First-principles data

HSE06@PBE predicts that Ga2InP3 (Cm) has a calculated E_gap of 1.50 eV.
PET-OMat-S (machine-learned potential) gives Mn2SeTe (P-6m2) a formation energy from the elements of -0.22 eV per atom.
DFT (PBEsol) gives Mn2PtGa (Pmmm) a net magnetization of 0.00 μB/atom.
SevenNet-0+D3(BJ) (machine-learned potential) predicts that F6SnZn (Pm) (+2% (100) biaxial strain, out-of-plane dimension fixed) has a ΔE vs. the undeformed cell of 3.669 meV atom⁻¹ and a mean in-plane stress (negative in compression) of 2.097 GPa.
DFT (PBEsol) gives Ga2MgS2Se2 (C2) (under biaxial strain of +0.75% in the (001) plane) a maximum first-shell bond length around gallium of 2.413 Å and an εzz (z normal to the (001) plane) of -0.558 %.
When unstrained BN (hexagonal, P63/mmc) is measured, the highest zone-centre phonon is 1370 cm⁻¹ (Lorentz oscillator parameters from literature infrared data). PBEsol+D3(BJ) gives w-BN (+3% strain along the [0001] axis, no transverse cell relaxation) (remark: without LO-TO splitting) an ω_max(Γ) of 1101 cm⁻¹.
PET-MAD-S 1.6 (machine-learned potential) gives HgPb2SnTe4 (P4/mmm) a GH of 17.35 GPa, a Hill-averaged Young's modulus of 45.25 GPa, an elastic constant C11 of 66.28 GPa, an elastic constant C12 of 39.65 GPa, an elastic constant C13 of 18.12 GPa and an elastic constant C33 of 65.34 GPa.
GW (G₀W₀@PBE) predicts that Cu2TaNbO6 (R3) has a calculated E_gap of 1.00 eV.
DFT (PBEsol) gives Cu7O4Tl (C2/m) an atomic volume of 14.1 Å3/atom.
DFT-LDA gives GeMg2N4Si (Pc) (+2.25% strain along the [100] axis, no transverse cell relaxation) a mean NN distance of 1.844 Å, a d_min(N–first shell) of 1.746 Å and a maximum first-shell bond length around nitrogen of 2.122 Å.
PBE+D3(BJ) predicts that MoS4Ta (P-6m2) (+3% (0001) biaxial strain, out-of-plane dimension fixed) has a mean NN distance of 2.457 Å, a d_min(Mo–first shell) of 2.441 Å and a maximum first-shell bond length around molybdenum of 2.441 Å.
DFT-LDA gives AlAsIn2N4 (Pm) (remark: doubtful: the gap is so narrow that the bands may be inverted) a hole effective mass mh* harmonically averaged over directions of 0.682 m_0.